Within DFT-PBEsol, Sr2CrN3 in P-1 is found to have a computed Eg of 0.64 eV.
The (10-10) facet of ReB2-type RuB2 (10.0 Å thick film) was studied in MGGAC, where its computed Eg equals 0.00 eV. As measured, bulk RuB2 (orthorhombic layered, puckered boron honeycomb, Pmmn) has a band gap of 0 eV (metallic, no gap).
The (11-20) facet of Pd2AuSi4 in R-3m (9.7 Å thick film) was studied in DFT-PBEsol, where its computed Eg equals 0.00 eV.
Cs2Tl3Cl5 in C2/m was studied in DFT (LDA), where its computed Eg equals 2.92 eV.
The (100) facet of RuIr5 in Cmmm (7.6 Å thick film) was studied in DFT-r2SCAN, where its computed Eg equals 0.00 eV.
Zr12Ag2ZnGa in Fm-3 was studied in DFT-r2SCAN, where its computed Eg equals 0.00 eV.
Within r2SCAN+D3(BJ), SnSSe in C2/m is found to have a computed Eg of 1.13 eV. When SnSSe (alloy, P-3m1) is measured, the band gap is 1.59 eV (nanostructure, diffuse reflectance).
Within DFT-HSE06, K2PtTeSe in C2/m is found to have a computed Eg of 1.72 eV.
Within DFT-PBEsol, Mn2CoSb in F-43m is found to have a computed Eg of 0.00 eV.
ordered Si0.5Ge0.5N2 in P21/c was studied in DFT-HSE06, where its computed Eg equals 4.69 eV.
The (001) surface of Cr3C in Pnma (8.9 Å film) was studied in DFT-HSE06, where its computed Eg equals 0.00 eV.
Within DFT-r2SCAN, BaAuIn2Si in Fmm2 is found to have a computed Eg of 0.00 eV.
The (110) facet of Hf4NbC2N3 in I4mm (9.0 Å thick film) was studied in DFT-HSE06, where its computed Eg equals 0.00 eV.
Cr4AlGeC2 in P-6m2 was studied in DFT-HSE06, where its computed Eg equals 0.00 eV.
A (110) thin film of Ta5W4Ru (ca. 9 Å thick, outermost ruthenium exchanged for nickel) was studied in HSEsol, where its computed Eg equals 0.00 eV.
Within DFT-r2SCAN, La2Ni2GeP in Amm2 is found to have a computed Eg of 0.00 eV.
Within DFT-HSE06, the (11-20) facet of MgHf2Ni4Al in P-3m1 (10.3 Å thick film) is found to have a computed Eg of 0.00 eV.
Within DFT-PBEsol, the (100) facet of ordered Sc0.2In0.8N in I4/m (7.3 Å thick film) (remark: doubtful: the cells may differ in a second way, such as a distortion that only some of them made, so their differences needn't come from the stated change) is found to have a computed Eg of 0.00 eV.
Within r2SCAN+D3(BJ)+SOC, the (110) facet of ordered TiGe0.5Si1.5 in Pmm2 (9.0 Å thick film) is found to have a computed Eg of 0.00 eV.
Within DFT-PBEsol, the (100) facet of Nb2Au in P4/nmm (10.1 Å thick film) is found to have a computed Eg of 0.00 eV.
The (010) facet of AgTeI in C2/m (10.5 Å thick film) was studied in DFT-HSE06, where its computed Eg equals 0.00 eV.
Within DFT-HSE06, the (100) facet of BaInAlTe4 in P4/nbm (12.8 Å thick film) is found to have a computed Eg of 2.00 eV.
Within DFT-HSE06, In3GaPAs3 in P1 is found to have a computed Eg of 0.63 eV.
Sc2C in R-3m was studied in HISS (remark: doubtful), where its computed Eg equals 0.34 eV.